Calculated properties

AgIn$_5$Se$_8$ (space group F$\bar{4}$3m, no. 216); PBEsol; volume per atom: 26.0 Å^3/atom; vs lab value: AgIn5Se8 (P-42m): volume = 27.86 Å³/atom (diffraction)
Pb$_2$ZrTiO$_6$ (space group I4mm, no. 107), +0.5% [001] uniaxial strain; PBE; calculated smallest valence-to-conduction band gap at the same k-point: 2.819 eV
Ca$_2$Ni$_6$P$_5$ (space group I4/mmm, no. 139), at a pressure of 2 GPa; PET-OMAD-S (machine-learned potential); volume per atom: 13.1 Å^3/atom
ZnFeO$_2$ (space group P4/mmm, no. 123); PBEsol (remark: doubtful: it includes the strain energy of another functional's geometry); heat of formation: -0.93 eV per atom